Calculated properties

In the lab, CdSe (P63mc) at ambient pressure shows a volume of 28.05 Å³/atom (diffraction). wurtzite CdSe [P6_3mc] (at 2 GPa) was studied in DFT (PBEsol), where its volume equals 27.1 Å³/atom.